marcasite-type OsSb2
functional: PBE+D3
ΔH_f: -0.04 eV atom⁻¹
measured: formation enthalpy -22.2 kJ/mol (powder, high-temperature direct synthesis calorimetry)

α-SrSiO3 [C2/c]
functional: DFT (PBEsol)
ΔH_f: -3.09 eV atom⁻¹
measured: formation enthalpy -389.8 kcal/mol (298 K)